First-principles data

Calculations on dhcp cobalt with MEAM (force field) yield an average volume per atom of 11 Å³/atom. In experiments on Co (Fm-3m), the volume is 11.17 Å³/atom (diffraction).
Calculations on MoP2 (Cmc21) with DFT-PBEsol yield an average volume per atom of 14 Å³/atom.
Calculations on CsRbMnHgF6 (F-43m) with PET-OMat-S (machine-learned potential) yield an average volume per atom of 18 Å³/atom.
Calculations on YLu2N3 (Immm) with DFT-r2SCAN yield an average volume per atom of 14 Å³/atom.
Calculations on NiPtSi2 (Pmc21) with PET-OMat-S (machine-learned potential) yield an average volume per atom of 14 Å³/atom.
With MACE-MPA-0 (machine-learned potential), we obtain for GaAuGeTe3Se (P1) an average volume per atom of 31 Å³/atom.
With DFT-PBE, we obtain for ordered Sn0.5Ge0.5 (Pmma) an average volume per atom of 30 Å³/atom.
With DFT-PBE, we obtain for ZnBa2S3 (Pnma) an average volume per atom of 27 Å³/atom. Experimentally, ZnBa2S3 (Pnma) has a volume of 26.74 Å³/atom (diffraction).
With DFT-PBE, we obtain for wurtzite InN (P63mc) an average volume per atom of 16 Å³/atom. Experiment gives it a volume of 15.39 Å³/atom (diffraction).
With PBE+D3(BJ), we obtain for BiInSb2Te6 (Cm) an average volume per atom of 32 Å³/atom.
With DFT-PBEsol, we obtain for Al3Ir (R-3m) an average volume per atom of 15 Å³/atom.
Calculations on SnSi3CGe3 (Cm) with DFT-PBEsol yield an average volume per atom of 20 Å³/atom.
With DFT-PBEsol, we obtain for trigonal cesium bismuth bromide an average volume per atom of 38 Å³/atom. In the lab, it shows a volume of 38.79 Å³/atom (diffraction).
With rev-vdW-DF2, we obtain for carbon (R-3m) an average volume per atom of 9 Å³/atom. When C (Fd-3m) is measured, the volume is 5.67 Å³/atom (283 K, diffraction).
With r2SCAN+D3(BJ), we obtain for Pt2ZrSe3Te3 (Cm) an average volume per atom of 25 Å³/atom.
Calculations on ordered Sn0.75Ge0.25S0.25Se1.75 (Pm) with SevenNet-0+D3(BJ) (machine-learned potential) yield an average volume per atom of 24 Å³/atom.
With MEAM (force field), we obtain for MnCo (Pm-3m) an average volume per atom of 11 Å³/atom.
With PET-OMAD-S+D3(BJ) (machine-learned potential), we obtain for LaY3Ge2I4 (Pm) an average volume per atom of 30 Å³/atom.
With MACE-MPA-0 (machine-learned potential), we obtain for FeCo (P-6m2) an average volume per atom of 12 Å³/atom. When FeCo (Pm-3m) is measured, the volume is 11.66 Å³/atom (diffraction).
With DFT-PBEsol, we obtain for BaRbI3 (Pnma) an average volume per atom of 45 Å³/atom.
With PET-OMat-S (machine-learned potential), we obtain for Pt4Si3Ge (Pm) an average volume per atom of 16 Å³/atom.
Calculations on ordered Al0.75In0.25As (P-43m) with PET-MAD-S 1.6 (machine-learned potential) yield an average volume per atom of 24 Å³/atom.
Calculations on Nb3As (Pm-3n) with DFT-r2SCAN yield an average volume per atom of 17 Å³/atom. Experimentally, Nb3As (P42/n) has a volume of 17.22 Å³/atom (diffraction).
Calculations on Al2NiCo (P21) with PET-OMat-S (machine-learned potential) yield an average volume per atom of 12 Å³/atom.